DFT results

At the DFT (PBEsol) level, LaAl2Si2 in P-3m1, #164 shows a volume of 21 Å³/atom.
At the DFT (r2SCAN) level, ScAuGe in P63mc, #186 shows a volume of 19 Å³/atom. In the lab, it shows a volume of 18.34 Å³/atom (diffraction).